DFT results

When HfSSe (space group P3m1) is calculated with GW (G0W0@r2SCAN), the theoretical electronic band gap is 1.2 eV. We ran r2SCAN on Fr2MnCdBrCl5 (space group Cm) and found that its total magnetic moment per atom is 0.5 μ_B/atom. We ran r2SCAN on LaGe₅ (space group Immm) (+2.25% biaxial strain in (100), no Poisson relaxation) and found that its frequency of the lowest Γ-point optical mode (negative values denote imaginary frequencies) is 67.92 cm-1. When Mg₄CdZnO₆ (space group P3̄m1) (uniaxially strained by -0.8% along [0001]) is calculated with HSE06, the theoretical minimum vertical band gap is 3.929 eV. When TiMo2SnS8 (space group P2/m) is calculated with r2SCAN+D3(BJ), the average distance between Mo and its 6 nearest neighbours is 2.447 Å. We ran HSE06 on RhNi₃ (space group I4/mmm) (remark: doubtful: the cell isn't fully relaxed) and found that its frequency of the lowest Γ-point optical mode (negative values denote imaginary frequencies) is 150.9 cm-1. When Fe3PbGe2 (space group P-6m2) is calculated with r2SCAN, the total magnetic moment per atom is 1.2 μ_B/atom. We ran rVV10 on MoOBr₂I₂ (space group C2/m) (+1.5% equibiaxial strain in (001)) and found that its DOS near E_F (about ±0.2 eV) is 0.307 states/eV per atom, its ΔE vs. the undeformed cell is 4.837 meV per atom and its average of the two in-plane principal stresses (tension taken as positive) is 1.814 GPa. When Pb₄HgS₅ (space group I4) is calculated with PBEsol, the formation enthalpy is -0.4 eV/atom. We ran PET-OMat-S (machine-learned potential) on CdV₂O₄ (space group Fd3̄m) (remark: not the ground state; without LO-TO splitting) and found that its highest optical phonon frequency at Γ is 635 cm-1. Experiment gives unstrained SnO2 (P42/mnm) a band gap of 3.6 eV (300 K, optical). We ran optPBE-vdW on SnO₂ (space group Pbca) (+0.5% equibiaxial strain in (001)) and found that its theoretical electronic band gap is 0.5 eV. When Y₂TiAl₉ (space group P3̄m1) is calculated with PBEsol, the longitudinal sound speed in the polycrystalline material is 6.966 km/s, the v_t (polycrystal) is 4.272 km/s and the Debye temperature Θ_D from the average sound velocity is 539.5 K. When Ba₂CdO₃ (space group P3̄m1) is calculated with PBEsol, the frequency of the lowest Γ-point optical mode (negative values denote imaginary frequencies) is 58.79 cm-1, the average electronic part of the relative permittivity is 5.032, the long-wavelength index of refraction (isotropic average) is 2.243 and the birefringence n_∥ − n_⊥ relative to the optic axis is -0.081. In the lab, Li3Sb (P63/mmc) shows a = 4.71, c = 8.326 Å (α) and a density of 2.98 g/cm³ (α, X-ray density). When hexagonal Li₃Sb is calculated with HSE06, the a-axis length is 4.656 Å, the lattice constant c is 8.290 Å, the crystallographic density D_x is 3.042 g/cm³ and the average nearest-neighbor distance is 2.690 Å. When AgCd₂AlTe₄ (space group I4̄2m) (at 1.5 GPa) is calculated with PBEsol (remark: doubtful), the static relative permittivity is 11. We ran PBEsol on LuBiO₄ (space group C2/c) and found that its effective mass of electrons is 0.24 m0. When VCr₃ (space group Immm) is calculated with HSE06, the theoretical electronic band gap is 0.0 eV. Experiment gives unstrained KN3 (I4/mcm) a highest zone-centre phonon of 2002 cm⁻¹ (infrared). When tetragonal KN₃ (uniaxially strained by -1% along [100]) is calculated with r2SCAN (remark: without LO-TO splitting), the highest optical phonon frequency at Γ is 2110 cm-1. We ran OFR2 on LaPtBiO₆ (space group P312) (remark: doubtful) and found that its m_h* (harmonic average over directions) is 2.013 m0. When RbNaTe (space group P4/nmm) is calculated with PBEsol+D3 (remark: without LO-TO splitting), the highest optical phonon frequency at Γ is 181 cm-1. When CaPbHf₂O₆ (space group Imm2) (+2% equibiaxial strain in (100)) is calculated with HSE06+BSE, the refractive index at 589 nm including excitonic effects is 2.409. When In₂Ga₂N₃Sb (space group Amm2) is calculated with r2SCAN, the formation enthalpy is 0.1 eV/atom. When BaCu₃O₄ (space group Cmmm) (uniaxially strained by +3% along [001]) is calculated with LDA, the DOS near E_F (about ±0.2 eV) is 0.402 states/eV per atom and the largest local spin magnetic moment μ_spin is 0.000 μB. When Cd₃ZnSe₂Te₂ (space group R3m) is calculated with Stillinger-Weber (force field) (remark: without LO-TO splitting), the highest optical phonon frequency at Γ is 270 cm-1.